Relaxed structures from a DFT study of interstitial Fe in Dy2O3 (Ia-3)

They can include metastable forms and reference structures, such as a clean host or a free molecule. Learned potentials proposed many of the starting structures, and made any amorphous part.

A periodic cell (Dy64FeO96, atomic moments summing to 2.1 μB), relaxed in r2SCAN:
161
Lattice="-10.5989 -10.5989 0 -10.5989 0 -10.5989 0 -10.5989 -10.5989" pbc="T T T"
O -12.096 -11.97 -20.152
O -14.853 -14.402 -19.827
O -17.271 -16.942 -19.708
Dy -13.589 -15.897 -18.55
Dy -12.907 -10.601 -18.546
Dy -15.896 -13.251 -18.207
Dy -10.591 -7.962 -18.202
O -17.258 -14.86 -17.392
O -14.527 -11.645 -17.396
O -9.225 -9.557 -17.387
O -16.937 -19.705 -17.272
O -14.851 -17.395 -17.272
O -11.643 -12.096 -17.269
O -19.698 -17.276 -16.937
O -14.4 -14.528 -16.943
O -12.092 -9.238 -16.937
Dy -13.247 -18.199 -15.893
Dy -15.893 -15.902 -15.895
Dy -10.602 -15.897 -15.901
Dy -18.535 -13.595 -15.891
Dy -13.25 -12.907 -15.9
Dy -10.595 -10.604 -15.894
Dy -7.943 -8.298 -15.893
O -14.4 -19.827 -14.856
O -12.097 -14.526 -14.857
O -9.1 -11.972 -14.85
O -14.409 -9.226 -14.855
O -17.391 -17.275 -14.85
O -11.642 -17.39 -14.524
O -16.939 -14.41 -14.524
O -14.858 -12.094 -14.537
O -9.55 -9.106 -14.521
O -11.637 -6.8 -14.52
O -14.525 -16.947 -14.4
O -19.819 -14.86 -14.398
O -9.226 -14.856 -14.407
O -11.972 -11.646 -14.402
O -6.666 -9.562 -14.402
Dy -15.895 -18.552 -13.589
Dy -10.593 -13.251 -13.599
Dy -12.905 -15.901 -13.252
Dy -13.594 -10.592 -13.261
Dy -18.199 -15.903 -13.243
Dy -8.289 -10.602 -13.244
Dy -2.992 -10.598 -13.245
Dy -12.903 -5.306 -13.237
Dy -10.601 -18.545 -12.907
Dy -15.909 -13.241 -12.919
Dy -5.303 -13.248 -12.899
Dy -10.594 -7.955 -12.9
O -11.971 -20.15 -12.097
O -9.232 -16.936 -12.093
O -14.539 -14.853 -12.112
O -17.276 -11.639 -12.098
O -6.672 -11.643 -12.09
O -11.973 -9.56 -12.091
O -9.221 -6.348 -12.092
O -11.632 -14.407 -11.993
O -20.156 -12.089 -11.972
O -9.557 -12.097 -11.969
O -14.858 -9.1 -11.976
O -4.255 -9.109 -11.972
O -6.336 -6.795 -11.966
O -11.638 -3.806 -11.959
O -14.411 -11.958 -11.677
O -12.097 -17.27 -11.64
O -17.391 -14.524 -11.637
O -6.798 -14.527 -11.646
O -3.8 -11.972 -11.639
O -9.103 -9.232 -11.636
O -12.087 -6.673 -11.641
Dy -13.259 -13.57 -10.664
Dy -7.955 -18.2 -10.603
Dy -15.887 -15.9 -10.592
Dy -10.606 -15.888 -10.599
Dy -5.302 -15.894 -10.602
Dy -18.56 -12.904 -10.605
Dy -7.945 -12.906 -10.601
Dy -15.895 -10.603 -10.595
Dy -10.597 -10.605 -10.587
Dy -5.295 -10.602 -10.596
Dy -0.004 -10.596 -10.601
Dy -13.255 -8.278 -10.611
Dy -2.651 -8.3 -10.603
Dy -7.945 -7.609 -10.597
Dy -10.595 -5.303 -10.594
Dy -13.246 -2.992 -10.596
O -9.085 -14.541 -9.552
O -17.398 -9.222 -9.559
O -6.789 -9.226 -9.556
O -14.404 -6.661 -9.559
O -3.806 -6.694 -9.564
O -9.103 -3.926 -9.552
O -12.078 -11.988 -9.513
O -9.56 -17.392 -9.223
O -14.809 -14.419 -9.207
O -16.976 -12.086 -9.239
O -6.339 -12.097 -9.226
O -11.644 -9.085 -9.24
O -1.045 -9.104 -9.225
O -9.55 -6.799 -9.226
O -11.989 -14.808 -9.118
O -9.203 -11.633 -9.107
O -3.926 -9.559 -9.1
O -14.539 -9.521 -9.112
O -6.669 -6.341 -9.1
O -11.969 -4.255 -9.101
O -9.237 -1.04 -9.104
Dy -10.532 -13.26 -8.269
Dy -5.301 -7.953 -8.292
Dy -15.905 -7.938 -8.294
Dy -10.6 -2.648 -8.29
Fe -13.239 -13.251 -7.953
Dy -18.218 -10.588 -7.955
Dy -7.598 -10.594 -7.951
Dy -12.926 -10.535 -7.962
Dy -8.276 -15.912 -7.941
Dy -2.971 -5.365 -7.933
Dy -8.299 -5.305 -7.947
Dy -10.596 -7.946 -7.606
Dy -5.362 -2.638 -7.627
O -14.509 -11.685 -6.779
O -9.228 -9.558 -6.797
O -1.358 -6.38 -6.785
O -11.971 -6.341 -6.798
O -6.694 -4.266 -6.792
O -9.518 -14.412 -6.659
O -11.688 -12.078 -6.69
O -6.347 -9.1 -6.671
O -4.254 -6.815 -6.657
O -9.558 -3.802 -6.672
O -3.823 -3.911 -6.382
O -6.795 -11.973 -6.346
O -12.091 -9.205 -6.333
O -9.107 -6.673 -6.342
O -6.813 -1.359 -6.344
Dy -10.603 -15.894 -5.303
Dy -10.61 -10.599 -5.305
Dy -5.303 -10.596 -5.304
Dy -7.953 -8.291 -5.301
Dy -2.642 -7.621 -5.287
Dy -5.301 -5.295 -5.311
Dy -7.952 -2.994 -5.298
Dy -5.293 -0.011 -5.297
Dy -13.237 -12.928 -5.235
O -9.106 -11.974 -4.26
O -6.795 -6.667 -4.261
O -1.486 -3.941 -4.22
O -9.562 -9.104 -3.932
O -6.341 -3.803 -3.928
O -4.266 -1.493 -3.905
O -11.956 -11.645 -3.785
O -6.676 -9.552 -3.806
O -3.925 -6.34 -3.806
Dy -10.588 -13.257 -2.979
Dy -5.304 -7.944 -2.997
Dy -8.298 -10.595 -2.655
Dy -7.609 -5.297 -2.653
O -3.925 -4.254 -1.495
O -6.348 -6.793 -1.376
O -9.105 -9.223 -1.048

A periodic cell (Dy64FeO96, charge -2), relaxed in r2SCAN:
161
Lattice="-10.5989 -10.5989 0 -10.5989 0 -10.5989 0 -10.5989 -10.5989" pbc="T T T"
Dy -21.18 -21.179 -21.189
O -12.142 -11.996 -20.232
O -14.863 -14.412 -19.826
O -17.266 -16.943 -19.685
Dy -13.587 -15.897 -18.555
Fe -9.816 -10.59 -18.556
Dy -12.79 -10.601 -18.548
Dy -15.875 -13.235 -18.204
Dy -10.586 -7.932 -18.225
O -17.257 -14.838 -17.392
O -14.521 -11.64 -17.394
O -14.841 -17.394 -17.27
O -16.922 -19.675 -17.25
O -11.718 -12.186 -17.243
O -9.259 -9.38 -17.212
O -19.67 -17.201 -16.918
O -14.402 -14.537 -16.944
O -12.145 -9.203 -16.87
Dy -13.241 -18.204 -15.898
Dy -15.893 -15.901 -15.905
Dy -18.533 -13.583 -15.902
Dy -13.26 -12.921 -15.886
Dy -10.578 -10.626 -15.918
Dy -7.96 -8.262 -15.864
O -14.374 -19.818 -14.838
O -17.367 -17.254 -14.83
O -12.091 -14.545 -14.848
O -9.087 -11.982 -14.79
O -14.412 -9.206 -14.837
O -11.642 -17.401 -14.531
O -16.928 -14.398 -14.532
O -14.873 -12.072 -14.523
O -9.522 -9.099 -14.458
O -11.632 -6.781 -14.514
O -14.515 -16.939 -14.405
O -9.23 -14.859 -14.411
O -19.812 -14.843 -14.399
O -11.985 -11.682 -14.374
O -6.649 -9.549 -14.385
Dy -15.884 -18.548 -13.585
Dy -10.595 -13.249 -13.586
Dy -13.579 -10.595 -13.264
Dy -18.196 -15.898 -13.249
Dy -12.897 -15.899 -13.249
Dy -8.282 -10.595 -13.237
Dy -2.981 -10.603 -13.236
Dy -12.905 -5.299 -13.249
Dy -10.594 -18.548 -12.913
Dy -5.307 -13.251 -12.918
Dy -15.883 -13.249 -12.914
Dy -10.591 -7.955 -12.903
O -11.986 -20.115 -12.126
O -9.23 -16.937 -12.087
O -14.514 -14.859 -12.094
O -17.247 -11.649 -12.115
O -6.664 -11.649 -12.084
O -11.965 -9.556 -12.089
O -9.212 -6.354 -12.099
O -11.642 -14.396 -11.968
O -20.12 -12.102 -12.045
O -9.554 -12.097 -11.952
O -14.837 -9.099 -11.973
O -4.271 -9.123 -11.975
O -6.329 -6.8 -11.966
O -11.633 -3.817 -11.985
O -17.365 -14.545 -11.668
O -14.373 -11.979 -11.662
O -3.813 -11.991 -11.661
O -12.09 -17.254 -11.648
O -6.803 -14.527 -11.645
O -9.099 -9.231 -11.612
O -12.099 -6.675 -11.644
Dy -7.981 -18.254 -10.552
Dy -15.891 -15.898 -10.594
Dy -10.591 -15.894 -10.599
Dy -13.24 -13.593 -10.601
Dy -18.557 -12.936 -10.638
Dy -7.942 -12.9 -10.596
Dy -15.876 -10.608 -10.611
Dy -10.593 -10.599 -10.598
Dy -5.268 -10.614 -10.585
Dy -13.241 -8.294 -10.601
Dy -2.654 -8.282 -10.61
Dy -7.934 -7.614 -10.597
Dy -10.594 -5.306 -10.597
Dy -13.241 -3.009 -10.603
O -9.101 -14.503 -9.554
O -12.09 -11.972 -9.553
O -17.282 -9.199 -9.622
O -6.782 -9.235 -9.557
O -14.401 -6.675 -9.561
O -3.799 -6.663 -9.555
O -9.07 -3.992 -9.58
O -16.918 -12.124 -9.251
O -1.102 -9.023 -9.253
O -9.248 -1.207 -9.294
O -9.553 -17.324 -9.217
O -14.84 -14.404 -9.23
O -6.342 -12.099 -9.22
O -11.634 -9.102 -9.227
O -9.546 -6.821 -9.23
O -11.967 -14.846 -9.099
O -9.222 -11.636 -9.097
O -14.496 -9.562 -9.104
O -3.916 -9.559 -9.105
O -6.656 -6.359 -9.106
O -11.98 -4.293 -9.125
Dy -10.592 -13.245 -8.293
Dy -15.884 -7.954 -8.301
Dy -5.274 -7.963 -8.295
Dy -10.579 -2.654 -8.268
Dy -18.075 -10.603 -7.951
Dy -12.893 -10.598 -7.95
Dy -7.597 -10.598 -7.95
Dy -8.282 -5.315 -7.953
Dy -8.282 -15.881 -7.947
Dy -2.989 -5.3 -7.943
Dy -10.593 -7.951 -7.607
Dy -5.283 -2.647 -7.599
O -14.496 -11.636 -6.795
O -9.222 -9.561 -6.804
O -11.968 -6.351 -6.801
O -1.383 -6.303 -6.772
O -6.667 -4.255 -6.812
O -9.547 -14.375 -6.669
O -11.634 -12.095 -6.673
O -6.343 -9.097 -6.681
O -4.264 -6.786 -6.672
O -9.552 -3.872 -6.683
O -6.784 -11.962 -6.344
O -12.09 -9.225 -6.347
O -9.101 -6.693 -6.346
O -3.802 -3.923 -6.339
O -6.683 -1.399 -6.281
Dy -10.594 -15.888 -5.301
Dy -13.242 -12.902 -5.3
Dy -15.878 -10.589 -5.289
Dy -10.593 -10.598 -5.303
Dy -5.269 -10.583 -5.316
Dy -7.942 -8.296 -5.304
Dy -2.643 -7.591 -5.295
Dy -10.592 -5.303 -5.302
Dy -5.314 -5.289 -5.297
Dy -7.981 -2.944 -5.349
O -9.1 -11.966 -4.29
O -6.802 -6.67 -4.255
O -1.502 -3.923 -4.256
O -9.554 -9.1 -3.95
O -6.364 -3.795 -3.94
O -4.239 -1.499 -3.928
O -11.965 -11.64 -3.811
O -6.665 -9.546 -3.817
O -3.944 -6.331 -3.79
Dy -10.592 -13.243 -2.999
Dy -5.307 -7.946 -2.981
Dy -8.281 -10.603 -2.664
Dy -7.618 -5.299 -2.651
O -3.945 -4.269 -1.511
O -6.365 -6.803 -1.361
O -9.087 -9.217 -1.111
Dy -5.314 -5.31 -0.003

A periodic cell (Dy64FeO96, charge -1, atomic moments summing to 1.3 μB), relaxed in r2SCAN:
161
Lattice="-10.5989 -10.5989 0 -10.5989 0 -10.5989 0 -10.5989 -10.5989" pbc="T T T"
O -12.106 -11.975 -20.164
O -14.856 -14.405 -19.827
O -17.269 -16.942 -19.692
Dy -13.593 -15.901 -18.551
Fe -9.911 -10.562 -18.583
Dy -12.899 -10.603 -18.545
Dy -15.894 -13.243 -18.208
Dy -10.601 -7.874 -18.236
O -17.265 -14.841 -17.392
O -14.547 -11.645 -17.391
O -16.938 -19.687 -17.259
O -14.851 -17.396 -17.27
O -11.734 -12.165 -17.251
O -9.284 -9.387 -17.263
O -19.683 -17.207 -16.929
O -14.41 -14.537 -16.944
O -12.109 -9.226 -16.932
Dy -13.248 -18.205 -15.9
Dy -15.901 -15.902 -15.903
Dy -18.542 -13.584 -15.901
Dy -13.27 -12.928 -15.883
Dy -10.577 -10.659 -15.879
Dy -7.961 -8.264 -15.874
O -14.385 -19.817 -14.84
O -17.385 -17.26 -14.839
O -12.095 -14.544 -14.847
O -9.09 -11.986 -14.787
O -14.404 -9.219 -14.849
O -11.653 -17.402 -14.529
O -16.936 -14.401 -14.53
O -14.872 -12.081 -14.521
O -9.538 -9.114 -14.486
O -11.635 -6.789 -14.523
O -14.526 -16.939 -14.405
O -9.228 -14.859 -14.408
O -19.819 -14.843 -14.398
O -11.978 -11.68 -14.378
O -6.66 -9.545 -14.393
Dy -15.892 -18.546 -13.585
Dy -10.595 -13.261 -13.577
Dy -13.583 -10.599 -13.258
Dy -18.204 -15.898 -13.249
Dy -12.909 -15.9 -13.248
Dy -8.281 -10.596 -13.233
Dy -2.987 -10.597 -13.243
Dy -12.905 -5.299 -13.248
Dy -10.593 -18.536 -12.922
Dy -15.891 -13.251 -12.911
Dy -5.301 -13.252 -12.914
Dy -10.595 -7.957 -12.908
O -11.982 -20.115 -12.128
O -9.227 -16.937 -12.092
O -14.524 -14.858 -12.093
O -17.257 -11.651 -12.108
O -6.663 -11.649 -12.09
O -11.967 -9.557 -12.094
O -9.221 -6.353 -12.101
O -11.652 -14.397 -11.968
O -20.13 -12.095 -12.031
O -9.554 -12.099 -11.952
O -14.839 -9.103 -11.977
O -4.266 -9.111 -11.973
O -6.338 -6.797 -11.969
O -11.635 -3.807 -11.975
O -17.383 -14.539 -11.659
O -14.383 -11.978 -11.658
O -12.091 -17.257 -11.647
O -6.797 -14.526 -11.645
O -3.802 -11.977 -11.648
O -9.102 -9.23 -11.625
O -12.097 -6.676 -11.648
Dy -7.973 -18.242 -10.563
Dy -10.592 -15.884 -10.608
Dy -13.247 -13.591 -10.599
Dy -18.557 -12.931 -10.63
Dy -7.944 -12.901 -10.597
Dy -15.879 -10.603 -10.616
Dy -10.597 -10.601 -10.598
Dy -5.288 -10.605 -10.595
Dy -13.241 -8.295 -10.601
Dy -2.655 -8.28 -10.606
Dy -7.944 -7.613 -10.599
Dy -10.596 -5.31 -10.6
Dy -5.299 -5.3 -10.596
Dy -13.236 -2.991 -10.594
O -9.103 -14.502 -9.556
O -12.094 -11.972 -9.555
O -17.302 -9.208 -9.605
O -6.794 -9.232 -9.557
O -14.402 -6.675 -9.559
O -3.805 -6.666 -9.555
O -9.085 -3.977 -9.564
O -9.277 -1.183 -9.267
O -9.554 -17.322 -9.228
O -14.849 -14.403 -9.229
O -16.934 -12.112 -9.24
O -6.345 -12.096 -9.223
O -11.637 -9.103 -9.229
O -1.095 -9.058 -9.24
O -9.55 -6.816 -9.23
O -11.971 -14.85 -9.101
O -9.226 -11.637 -9.099
O -14.505 -9.561 -9.106
O -3.938 -9.553 -9.107
O -6.664 -6.356 -9.107
O -11.978 -4.287 -9.116
Dy -10.597 -13.243 -8.293
Dy -5.292 -7.954 -8.292
Dy -15.885 -7.949 -8.304
Dy -10.589 -2.699 -8.248
Dy -8.282 -15.873 -7.952
Dy -12.898 -10.598 -7.951
Dy -7.605 -10.598 -7.95
Dy -18.068 -10.608 -7.946
Dy -8.283 -5.322 -7.949
Dy -2.996 -5.296 -7.947
Dy -10.598 -7.952 -7.608
Dy -5.283 -2.653 -7.596
O -14.504 -11.635 -6.794
O -9.226 -9.559 -6.803
O -11.972 -6.349 -6.798
O -1.387 -6.301 -6.775
O -6.67 -4.256 -6.807
O -9.551 -14.377 -6.671
O -11.638 -12.094 -6.673
O -6.346 -9.1 -6.678
O -4.257 -6.793 -6.671
O -9.558 -3.88 -6.672
O -6.797 -11.965 -6.344
O -12.095 -9.225 -6.347
O -9.103 -6.695 -6.345
O -3.804 -3.923 -6.34
O -6.694 -1.393 -6.294
Dy -10.597 -15.881 -5.296
Dy -13.243 -12.9 -5.3
Dy -15.878 -10.593 -5.283
Dy -10.597 -10.595 -5.305
Dy -5.291 -10.591 -5.306
Dy -7.944 -8.294 -5.305
Dy -2.639 -7.609 -5.301
Dy -10.594 -5.314 -5.292
Dy -5.309 -5.292 -5.296
Dy -7.977 -2.953 -5.343
O -9.103 -11.966 -4.282
O -6.797 -6.67 -4.255
O -1.502 -3.921 -4.252
O -9.554 -9.098 -3.949
O -6.357 -3.793 -3.938
O -4.241 -1.495 -3.923
O -11.968 -11.637 -3.807
O -6.664 -9.545 -3.811
O -3.931 -6.339 -3.8
Dy -10.597 -13.242 -2.999
Dy -5.302 -7.945 -2.986
Dy -8.279 -10.601 -2.672
Dy -7.611 -5.297 -2.652
O -3.931 -4.259 -1.5
O -6.358 -6.804 -1.363
O -9.09 -9.216 -1.111
Dy -10.586 -10.566 -0.05
Dy -5.308 -5.305 -0.004

A periodic cell (Dy64FeO96, charge +1, atomic moments summing to 2.9 μB), relaxed in r2SCAN:
161
Lattice="-10.5989 -10.5989 0 -10.5989 0 -10.5989 0 -10.5989 -10.5989" pbc="T T T"
O -12.152 -11.986 -20.073
O -14.775 -14.347 -19.811
O -17.263 -16.927 -19.704
Dy -13.582 -16.01 -18.559
Fe -13.249 -13.249 -18.548
Dy -12.915 -10.487 -18.537
Dy -16.01 -13.26 -18.215
Dy -10.584 -7.939 -18.199
O -14.51 -11.724 -17.452
O -17.282 -14.878 -17.377
O -9.234 -9.571 -17.392
O -16.95 -19.698 -17.273
O -14.85 -17.413 -17.269
O -11.722 -12.15 -17.285
O -14.345 -14.511 -17.023
O -19.705 -17.275 -16.938
O -12.078 -9.214 -16.918
Dy -13.239 -18.22 -15.887
Dy -15.885 -15.903 -15.899
Dy -18.558 -13.598 -15.884
Dy -10.599 -10.611 -15.894
Dy -7.952 -8.296 -15.899
Dy -13.259 -12.915 -15.787
O -14.407 -19.822 -14.856
O -17.381 -17.264 -14.87
O -9.107 -11.976 -14.857
O -14.405 -9.234 -14.87
O -12.099 -14.535 -14.833
O -11.638 -17.395 -14.526
O -16.926 -14.405 -14.533
O -14.878 -12.078 -14.514
O -9.571 -9.116 -14.533
O -11.639 -6.792 -14.521
O -14.52 -16.94 -14.407
O -19.821 -14.858 -14.406
O -9.227 -14.859 -14.401
O -11.969 -11.647 -14.384
O -6.678 -9.546 -14.403
Dy -15.898 -18.545 -13.593
Dy -10.587 -13.258 -13.577
Dy -18.201 -15.897 -13.252
Dy -8.294 -10.598 -13.252
Dy -2.993 -10.589 -13.263
Dy -12.899 -5.314 -13.258
Dy -12.905 -15.908 -13.234
Dy -13.597 -10.584 -13.239
Dy -10.599 -18.551 -12.904
Dy -15.907 -13.248 -12.897
Dy -5.311 -13.239 -12.92
Dy -10.6 -7.945 -12.902
O -11.977 -20.156 -12.09
O -9.221 -16.951 -12.094
O -14.526 -14.851 -12.099
O -17.275 -11.639 -12.092
O -6.671 -11.638 -12.096
O -11.973 -9.547 -12.098
O -9.233 -6.327 -12.081
O -11.64 -14.407 -11.965
O -20.17 -12.092 -11.964
O -9.557 -12.089 -11.975
O -14.858 -9.107 -11.976
O -4.26 -9.102 -11.971
O -6.352 -6.795 -11.977
O -11.619 -3.82 -11.983
O -17.398 -14.524 -11.65
O -3.799 -11.962 -11.665
O -9.103 -9.22 -11.651
O -12.09 -17.274 -11.641
O -6.791 -14.521 -11.64
O -14.402 -11.971 -11.647
O -12.092 -6.664 -11.627
Dy -13.238 -2.983 -10.71
Dy -7.946 -18.202 -10.598
Dy -15.898 -15.895 -10.602
Dy -10.595 -15.898 -10.596
Dy -5.299 -15.886 -10.604
Dy -13.247 -13.59 -10.594
Dy -18.538 -12.899 -10.613
Dy -7.964 -12.905 -10.609
Dy -15.893 -10.604 -10.594
Dy -10.602 -10.595 -10.599
Dy -5.3 -10.598 -10.6
Dy -0.013 -10.594 -10.598
Dy -13.249 -8.301 -10.608
Dy -2.659 -8.277 -10.61
Dy -7.952 -7.604 -10.599
Dy -10.594 -5.299 -10.586
O -9.099 -14.526 -9.551
O -12.095 -11.969 -9.556
O -17.391 -9.222 -9.559
O -6.797 -9.227 -9.56
O -14.419 -6.684 -9.579
O -3.808 -6.666 -9.558
O -9.085 -3.929 -9.551
O -9.547 -17.398 -9.225
O -14.856 -14.402 -9.229
O -16.947 -12.095 -9.227
O -6.365 -12.099 -9.236
O -11.646 -9.099 -9.226
O -1.048 -9.085 -9.229
O -9.557 -6.791 -9.221
O -11.968 -14.856 -9.103
O -9.232 -11.64 -9.108
O -14.526 -9.551 -9.103
O -3.936 -9.533 -9.099
O -6.675 -6.341 -9.108
O -9.214 -1.02 -9.12
O -11.987 -4.175 -9.045
Dy -10.603 -13.247 -8.29
Dy -15.913 -7.959 -8.298
Dy -5.309 -7.935 -8.293
Dy -10.487 -2.638 -8.282
Dy -7.621 -10.588 -7.958
Dy -2.991 -5.295 -7.95
Dy -8.301 -15.907 -7.949
Dy -18.196 -10.59 -7.949
Dy -12.907 -10.603 -7.948
Dy -8.278 -5.311 -7.94
Dy -10.589 -7.964 -7.606
Dy -5.295 -2.651 -7.608
O -14.529 -11.641 -6.796
O -9.223 -9.557 -6.79
O -11.962 -6.366 -6.8
O -1.372 -6.348 -6.796
O -6.666 -4.258 -6.79
O -9.55 -14.402 -6.672
O -11.641 -12.095 -6.669
O -6.341 -9.108 -6.677
O -4.252 -6.799 -6.672
O -9.533 -3.799 -6.662
O -6.813 -11.969 -6.348
O -12.09 -9.233 -6.341
O -9.102 -6.671 -6.339
O -3.803 -3.93 -6.342
O -6.799 -1.373 -6.347
Dy -10.604 -15.893 -5.305
Dy -13.25 -12.907 -5.304
Dy -10.599 -10.602 -5.296
Dy -5.304 -10.599 -5.312
Dy -7.946 -8.294 -5.299
Dy -2.65 -7.597 -5.291
Dy -10.598 -5.3 -5.299
Dy -5.296 -5.303 -5.3
Dy -7.935 -2.993 -5.29
Dy -5.303 0 -5.303
O -1.496 -3.927 -4.251
O -9.099 -11.973 -4.248
O -6.795 -6.678 -4.247
O -9.546 -9.103 -3.921
O -6.341 -3.809 -3.924
O -4.258 -1.491 -3.933
O -11.971 -11.646 -3.8
O -6.665 -9.571 -3.817
O -3.925 -6.351 -3.8
Dy -10.59 -13.249 -3.001
Dy -5.298 -7.953 -2.996
Dy -8.296 -10.6 -2.646
Dy -7.604 -5.3 -2.647
O -3.929 -4.252 -1.514
O -6.328 -6.783 -1.366
O -9.116 -9.233 -1.028

A periodic cell (Dy64FeO96, charge +3, atomic moments summing to 4.7 μB), relaxed in r2SCAN:
161
Lattice="-10.5989 -10.5989 0 -10.5989 0 -10.5989 0 -10.5989 -10.5989" pbc="T T T"
O -12.094 -11.975 -20.158
O -14.839 -14.416 -19.808
O -17.27 -16.948 -19.706
Dy -12.939 -10.572 -18.614
Dy -13.569 -15.899 -18.533
Dy -15.923 -13.259 -18.227
Dy -10.609 -7.924 -18.244
O -17.274 -14.852 -17.411
O -14.506 -11.645 -17.392
O -9.281 -9.553 -17.363
O -16.958 -19.701 -17.275
O -14.838 -17.395 -17.275
O -11.593 -12.161 -17.25
O -19.701 -17.277 -16.968
O -12.161 -9.226 -16.994
O -14.422 -14.525 -16.907
Fe -10.599 -13.25 -16.119
Dy -13.265 -18.221 -15.918
Dy -15.929 -15.914 -15.909
Dy -18.552 -13.582 -15.908
Dy -13.467 -12.862 -15.873
Dy -7.932 -8.277 -15.918
Dy -10.702 -10.352 -15.831
O -11.837 -14.372 -15.17
O -9.362 -12.127 -15.173
O -14.398 -19.818 -14.857
O -17.398 -17.278 -14.857
O -14.39 -9.233 -14.853
O -11.668 -17.38 -14.501
O -16.942 -14.405 -14.535
O -14.926 -12.066 -14.503
O -9.529 -9.118 -14.5
O -11.634 -6.83 -14.545
O -14.522 -16.936 -14.41
O -19.825 -14.852 -14.418
O -9.207 -14.795 -14.394
O -11.99 -11.702 -14.394
O -6.675 -9.561 -14.409
Dy -15.898 -18.548 -13.595
Dy -10.599 -13.249 -13.388
Dy -18.212 -15.894 -13.262
Dy -2.985 -10.603 -13.262
Dy -12.902 -5.3 -13.263
Dy -12.94 -15.952 -13.21
Dy -13.612 -10.591 -13.217
Dy -8.256 -10.544 -13.209
Dy -10.59 -18.567 -12.896
Dy -15.935 -13.25 -12.892
Dy -5.262 -13.248 -12.892
Dy -10.608 -7.93 -12.896
O -11.974 -20.143 -12.106
O -9.239 -16.931 -12.108
O -14.528 -14.857 -12.114
O -17.284 -11.631 -12.09
O -6.668 -11.64 -12.113
O -11.958 -9.567 -12.108
O -9.223 -6.354 -12.106
O -11.7 -14.438 -12.006
O -20.159 -12.088 -11.979
O -9.497 -12.059 -12.006
O -14.855 -9.102 -11.968
O -4.261 -9.106 -11.981
O -6.337 -6.792 -11.982
O -11.637 -3.81 -11.979
O -12.134 -17.262 -11.666
O -9.063 -9.235 -11.665
O -12.092 -6.681 -11.659
O -17.404 -14.525 -11.643
O -6.771 -14.523 -11.638
O -14.426 -11.974 -11.638
O -3.793 -11.972 -11.643
Dy -7.94 -18.21 -10.598
Dy -15.896 -15.901 -10.618
Dy -10.602 -15.919 -10.579
Dy -13.28 -13.582 -10.587
Dy -18.532 -12.884 -10.621
Dy -7.917 -12.915 -10.587
Dy -15.912 -10.588 -10.585
Dy -10.595 -10.578 -10.579
Dy -5.3 -10.596 -10.618
Dy -13.257 -8.287 -10.598
Dy -2.67 -8.29 -10.62
Dy -7.928 -7.608 -10.619
Dy -15.885 -5.31 -10.585
Dy -10.604 -5.326 -10.634
Dy -13.264 -3.014 -10.621
O -9.113 -14.53 -9.587
O -12.084 -11.967 -9.587
O -6.788 -9.225 -9.566
O -3.811 -6.673 -9.566
O -9.103 -3.924 -9.559
O -17.414 -9.23 -9.537
O -14.382 -6.669 -9.537
O -9.563 -17.396 -9.247
O -14.863 -14.399 -9.24
O -16.957 -12.081 -9.209
O -6.335 -12.099 -9.24
O -11.634 -9.102 -9.247
O -1.063 -9.101 -9.248
O -9.536 -6.798 -9.248
O -11.978 -14.848 -9.124
O -9.219 -11.649 -9.125
O -3.928 -9.562 -9.114
O -14.527 -9.549 -9.107
O -6.67 -6.337 -9.114
O -11.969 -4.274 -9.138
O -9.228 -1.026 -9.138
Dy -10.599 -2.65 -8.498
Dy -10.598 -13.249 -8.301
Dy -15.898 -7.949 -8.291
Dy -5.299 -7.949 -8.306
Dy -8.29 -15.894 -7.96
Dy -12.907 -10.604 -7.96
Dy -7.608 -10.597 -7.964
Dy -8.258 -5.327 -8.016
Dy -2.99 -5.301 -7.964
Dy -18.228 -10.599 -7.934
Dy -10.588 -7.974 -7.645
Dy -5.275 -2.639 -7.628
O -14.523 -11.646 -6.813
O -9.222 -9.549 -6.812
O -1.376 -6.35 -6.812
O -11.916 -6.346 -6.763
O -6.692 -4.253 -6.793
O -9.551 -14.404 -6.689
O -11.646 -12.093 -6.689
O -6.338 -9.099 -6.687
O -4.26 -6.799 -6.687
O -9.605 -3.739 -6.652
O -6.786 -11.963 -6.361
O -12.094 -9.221 -6.369
O -9.036 -6.673 -6.395
O -3.813 -3.936 -6.361
O -6.775 -1.373 -6.308
Dy -10.594 -15.896 -5.314
Dy -13.244 -12.916 -5.31
Dy -15.867 -10.584 -5.31
Dy -10.603 -10.601 -5.315
Dy -5.333 -10.56 -5.306
Dy -7.926 -8.306 -5.309
Dy -2.672 -7.592 -5.31
Dy -5.266 -5.339 -5.306
Dy -7.731 -3.037 -5.275
Dy -10.495 -5.547 -5.232
O -9.101 -11.96 -4.266
O -6.808 -6.665 -4.254
O -1.498 -3.939 -4.266
O -9.564 -9.069 -3.946
O -6.271 -3.832 -3.904
O -4.256 -1.494 -3.936
O -11.972 -11.645 -3.82
O -6.673 -9.545 -3.812
O -3.925 -6.354 -3.813
Dy -10.599 -13.249 -3.003
Dy -5.299 -7.949 -2.985
Dy -8.295 -10.598 -2.664
Dy -7.585 -5.307 -2.618
O -3.913 -4.268 -1.492
O -6.342 -6.796 -1.369
O -9.106 -9.218 -1.06
Dy -10.594 -10.573 -0.035
